LAK gives Ir7W in Fm-3m, no. 225 a DOS near EF (about ±0.4 eV) of 0.647 states/eV per atom.
DFT (PBEsol) predicts that Zn substituting for As in La2Pt3As in Fmmm (1 in 6) has a DOS near EF (about ±0.4 eV) of 0.532 states/eV per atom.
N12 gives substitutional Hf on the Ca site in SnAg2Ca in Pmmn, no. 59 (site fraction 1/8) a DOS near EF (about ±0.4 eV) of 0.275 states/eV per atom.
r²SCAN+SOC predicts that SnTi3C in C2/m, no. 12 has a DOS near EF (about ±0.4 eV) of 0.933 states/eV per atom.
r²SCAN+rVV10 gives a neutral Au-on-Hf antisite in AuHf4S8 in I-4m2, no. 119 (simulation box of 26 atoms) a DOS near EF (about ±0.4 eV) of 0.153 states/eV per atom.
DFT (PBEsol) predicts that substitutional Cr on the vanadium site in NiVGe in P6_3mc, no. 186 (site fraction 1/12) (remark: doubtful: the cells may be in different spin or electronic states, so their differences needn't come from the stated change) has a DOS near EF (about ±0.4 eV) of 0.957 states/eV per atom, a spin polarisation in the vicinity of the Fermi level of -0.03 % and a total spin magnetic moment of the cell of 1.458 μ_B.
HSE06 hybrid DFT predicts that substitutional Ti on the Sn site in Cr3Si-type SnMo3 (site fraction 1/8) has a DOS near EF (about ±0.4 eV) of 0.454 states/eV per atom.
HSE06 hybrid DFT predicts that Sc6SeS5 in C2/m, no. 12 has a DOS near EF (about ±0.4 eV) of 0.387 states/eV per atom.
DFT (PBEsol) predicts that the neutral N interstitial in TaC in I4/mmm, no. 139 (32-atom supercell at -1.6% (001) epitaxial strain) has a DOS near EF (about ±0.4 eV) of 0.280 states/eV per atom.
r²SCAN-L gives substitutional In on the Al site (next to 3 Al and 5 Au) in Al5Au5Sr2 in Pmmm, no. 47 (site fraction 1/10) a DOS near EF (about ±0.4 eV) of 0.374 states/eV per atom.
HSE06 hybrid DFT predicts that substitutional In on the Ge site (3-fold site) in Rh2Pt2Ca3Ge4 in C2/m, no. 12 (site fraction 1/12) has a DOS near EF (about ±0.4 eV) of 0.317 states/eV per atom.
DFT (PBEsol) predicts that Ga3InP4 in Pm-3m, no. 221 has a DOS near EF (about ±0.4 eV) of 0.455 states/eV per atom.
r2SCAN meta-GGA gives Mn substituting for Cu in Co2PtCu2 in C2/m (1 in 14) (remark: doubtful: the cells may differ in a second way, such as a distortion that only some of them made, so their differences needn't come from the stated change) a DOS near EF (about ±0.4 eV) of 0.659 states/eV per atom, a spin polarisation in the vicinity of the Fermi level of -52.50 %, a total spin magnetic moment of the cell of 31.58 μ_B and a maximum spin magnetic moment on a single atom of 3.797 μ_B.
HISS predicts that Ni9PdCo3Fe3 in Pm, no. 6 has a DOS near EF (about ±0.4 eV) of 0.233 states/eV per atom, a spin polarisation in the vicinity of the Fermi level of -17.22 % and a maximum spin magnetic moment on a single atom of 3.372 μ_B.
v2-sregTM predicts that Hf2TiVTe8 in C2/m has a DOS near EF (about ±0.4 eV) of 0.423 states/eV per atom, a spin polarisation in the vicinity of the Fermi level of 37.00 % and a maximum spin magnetic moment on a single atom of 1.537 μ_B.
BEEF-vdW gives a neutral Ca-on-Zn antisite in AlZnCa6 in C2/m, no. 12 (simulation box of 32 atoms) a DOS near EF (about ±0.4 eV) of 0.901 states/eV per atom.
r2SCAN meta-GGA predicts that the neutral Sb vacancy in Pt5SrSb in P-1, no. 2 (simulation box of 42 atoms) has a DOS near EF (about ±0.4 eV) of 0.639 states/eV per atom.
HISS gives La5Ru2Zn in Fmmm a DOS near EF (about ±0.4 eV) of 0.741 states/eV per atom.
HSE06 hybrid DFT gives WTiHf4 in Amm2, no. 38 a DOS near EF (about ±0.4 eV) of 0.817 states/eV per atom and a mixing enthalpy with respect to Cmmm Ti5W and Cmmm Hf5W of 44.48 meV per atom.
DFT-LDA gives substitutional Sn on the Ga site (10-fold site) in Ga3Cu2Sc3 in Cmcm, no. 63 (site fraction 1/18) a DOS near EF (about ±0.4 eV) of 0.683 states/eV per atom.
DFT (PBEsol) gives MgZnRhO4 in Imma a DOS near EF (about ±0.4 eV) of 0.556 states/eV per atom, a spin polarisation in the vicinity of the Fermi level of -22.75 % and a maximum spin magnetic moment on a single atom of 0.361 μ_B.
r²SCAN+SOC predicts that a neutral Ir-on-Rh antisite in ScIrRh6 in Fm-3m (32-atom cell) has a DOS near EF (about ±0.4 eV) of 0.862 states/eV per atom.
r2SCAN meta-GGA gives Ag2Ni7 in P-31m, no. 162 a DOS near EF (about ±0.4 eV) of 1.101 states/eV per atom, a spin polarisation in the vicinity of the Fermi level of -69.64 % and a maximum spin magnetic moment on a single atom of 0.705 μ_B.
r2SCAN meta-GGA gives a neutral Sc-on-Pd antisite in ZnAuPdSc in F-43m, no. 216 (simulation box of 32 atoms) a DOS near EF (about ±0.4 eV) of 0.537 states/eV per atom.
DFT (PBEsol) predicts that the neutral Ta vacancy in Mn3Ta2Ge in P6_3/mmc, no. 194 (simulation box of 36 atoms) has a DOS near EF (about ±0.4 eV) of 1.050 states/eV per atom, a spin polarisation in the vicinity of the Fermi level of 38.26 %, a total spin magnetic moment of the cell of 13.41 μ_B and a maximum spin magnetic moment on a single atom of 1.133 μ_B.
HSE06 hybrid DFT predicts that hexagonal Fe3Ge has a DOS near EF (about ±0.4 eV) of 0.337 states/eV per atom, a spin polarisation in the vicinity of the Fermi level of -33.62 % and a maximum spin magnetic moment on a single atom of 3.105 μ_B. Experiment gives Fe3Ge (P63/mmc) an ordered moment of 2 μB (hexagonal kagome, Mn3Sn type, for Fe).
r²SCAN+SOC predicts that the neutral Sc vacancy (site 2 of 2) in Pd12ZrSc3 in P4/mmm, no. 123 (simulation box of 32 atoms) has a DOS near EF (about ±0.4 eV) of 0.665 states/eV per atom.
HSEsol gives Hf3Ta4C7 in P-1 a DOS near EF (about ±0.4 eV) of 0.225 states/eV per atom.
r²SCAN-L gives Mo substituting for Y (12-fold site) in YSi3 in I4/mmm (1 in 8) a DOS near EF (about ±0.4 eV) of 0.435 states/eV per atom.
v2-sregTM gives Ti2GaC in R-3m a DOS near EF (about ±0.4 eV) of 0.387 states/eV per atom.
r2SCAN meta-GGA gives PdCoFe10 in C2/m, no. 12 (remark: doubtful: two programs disagree under PBEsol) a DOS near EF (about ±0.4 eV) of 0.535 states/eV per atom.
DFT (PBEsol) gives the neutral O interstitial in Cu4Pd5 in I4/mmm, no. 139 (simulation box of 27 atoms) a DOS near EF (about ±0.4 eV) of 0.962 states/eV per atom.